Computed values

KAu2P (space group I-42d) / SCAN (remark: doubtful: it includes the strain energy of another functional's geometry) / formation energy from the elements -0.47 eV/atom
LuY (space group No. 187), SL with (m, n) = (1, 1) / HSE06 / formation energy from the elements 0.00 eV/atom
AlNb (space group No. 123) / RPA@r²SCAN / formation energy from the elements -0.32 eV/atom
InTiMg₄ (space group No. 38) / PET-OMat-S (machine-learned potential) / formation energy from the elements 0.05 eV/atom
CuZr₂AsP (space group No. 156), SL with (m, n) = (4, 4) / HSE06 / formation energy from the elements -1.04 eV/atom
TaNbN2 (space group Pmm2), 1 + 1 superlattice / r2SCAN / formation energy from the elements -1.38 eV/atom
CsCl-type AlIr / LDA (remark: doubtful: it includes the strain energy of another functional's geometry) / formation energy from the elements -0.98 eV/atom [measured: formation enthalpy -185 kJ/mol (give or take 0.018, by direct synthesis calorimetry)]
LaCuAuGaGe (space group Imm2), 3 + 3 superlattice / BLYP (remark: doubtful: it includes the strain energy of another functional's geometry) / formation energy from the elements -0.44 eV/atom
Ti6WIr5 (space group Cmmm) / LDA (remark: doubtful: it includes the strain energy of another functional's geometry) / formation energy from the elements -0.79 eV/atom
Ni₄Nb₃Ta (space group No. 107) / r²SCAN+rVV10 / formation energy from the elements -0.16 eV/atom
Zn2C3 (space group C2/m) / r2SCAN / formation energy from the elements 0.51 eV/atom
Co₄NbMn (space group No. 216), SL with (m, n) = (1, 1) / AM05 (remark: doubtful: it includes the strain energy of another functional's geometry) / formation energy from the elements -0.10 eV/atom
CoSi2 (space group I4/mcm) / PBEsol / formation energy from the elements -0.48 eV/atom [measured: CoSi2 (Fm-3m): formation enthalpy -98.7 kJ/mol (powder, 298 K, Knudsen effusion mass spectrometry)]
SnCeO₄ (space group No. 123), SL with (m, n) = (1, 1) / MS-PBEl / formation energy from the elements -2.27 eV/atom
In₄RhPt (space group No. 123), SL with (m, n) = (1, 1) / BLYP (remark: doubtful: it includes the strain energy of another functional's geometry) / formation energy from the elements -0.29 eV/atom
CoRuNiAl (space group P4/mmm), 2 + 2 superlattice / PBEsol / formation energy from the elements -0.18 eV/atom
NiCoPt₄ (space group No. 123), SL with (m, n) = (1, 1) / HSE06 (remark: doubtful: it includes the strain energy of another functional's geometry) / formation energy from the elements -0.34 eV/atom
In₄RhCo (space group No. 47), SL with (m, n) = (2, 2) / LDA (remark: doubtful: it includes the strain energy of another functional's geometry) / formation energy from the elements -0.19 eV/atom
Sb3Te2 (space group R-3m) / HSE06 (remark: doubtful: it includes the strain energy of another functional's geometry) / formation energy from the elements -0.03 eV/atom
PtSiGe (space group No. 123), SL with (m, n) = (2, 2) / r2SCAN / formation energy from the elements -0.36 eV/atom
A15 Nb₃Sb / PBEsol / formation energy from the elements -0.34 eV/atom
Mo4IrRhCo2 (space group P4/mmm), 1 + 1 superlattice / PBEsol / formation energy from the elements -0.12 eV/atom
Eu₄As₂O (space group No. 139) / SevenNet-0 (machine-learned potential) / formation energy from the elements -1.67 eV/atom
M'-yttrium orthotantalate (space group No. 13) / SevenNet-0 (machine-learned potential) / formation energy from the elements -3.30 eV/atom [measured: formation enthalpy -2067 kJ/mol (M' monoclinic, powder, 298 K, oxide melt solution calorimetry with literature oxide enthalpies)]
HfZnO₃ (space group No. 161) / r2SCAN / formation energy from the elements -2.96 eV/atom
PbSnRh₁₀ (space group No. 65), SL with (m, n) = (2, 2) / BEEF-vdW (remark: doubtful: it includes the strain energy of another functional's geometry) / formation energy from the elements -0.03 eV/atom
AgTi₄ (space group No. 139) / r2SCAN / formation energy from the elements 0.01 eV/atom
Pd3S (space group Cmcm) / PET-MAD-S 1.6 (machine-learned potential) / formation energy from the elements -0.28 eV/atom
Ni₄IrNb (space group No. 216) / PET-OMat-S (machine-learned potential) / formation energy from the elements -0.25 eV/atom
RhIrGe₂ (space group No. 14), SL with (m, n) = (2, 2) / PET-MAD-S 1.6 (machine-learned potential) / formation energy from the elements -0.45 eV/atom
Bi₂AgPdBa (space group No. 129) / PET-MAD-S 1.6 (machine-learned potential) / formation energy from the elements -0.62 eV/atom
AlGaIn₂Sb₂As₂ (space group No. 8), SL with (m, n) = (2, 2) / r2SCAN / formation energy from the elements -0.32 eV/atom